Computed values

We ran SevenNet-l3i5 (machine-learned potential) on NbNi3 intermetallic in P6_3/mmc and found that its E_form is -0.28 eV per atom. In the lab, NbNi3 (Pmmn) shows a formation enthalpy of -127.2 kJ/mol (powder, calorimetry).

When the indium gallium arsenide In5Ga3As8 in Pmm2 (ordering with Pmm2 symmetry, 38% of pairs unlike) is calculated with r²SCAN, the E_form is -0.39 eV per atom.

When CrWCo10 intermetallic in Cm is calculated with mBEEF (remark: doubtful: it includes the strain energy of another functional's geometry), the E_form is 0.12 eV per atom.

We ran r2SCAN+D3(BJ) on C4H9PO4S in Pc and found that its E_form is -0.51 eV per atom.

When Ta2RuCo3Ni2 intermetallic in Cmmm is calculated with MACE-MPA-0 (machine-learned potential), the E_form is -0.28 eV per atom.

When InGeTe2 in Fd-3m is calculated with GGA-PBEsol, the E_form is -0.17 eV per atom.

When Al2Mg3S5Se in R3 is calculated with HSE, the E_form is -1.34 eV per atom.

We ran r²SCAN on MnCo3 intermetallic in R-3m and found that its E_form is 0.04 eV per atom.

We ran r²SCAN on Pb3MgS2Se2 in R-3m and found that its E_form is -0.86 eV per atom.

When Cu5AuAgIn5 intermetallic in Cm is calculated with GGA-PBEsol, the E_form is -0.02 eV per atom.

When MoRh3Pt4 in I4/mmm is calculated with vdW-DF (remark: doubtful: it includes the strain energy of another functional's geometry), the E_form is -0.10 eV per atom.

When the iron nickel silicide Fe3NiSi4 in R3 is calculated with LDA, the E_form is -0.67 eV per atom.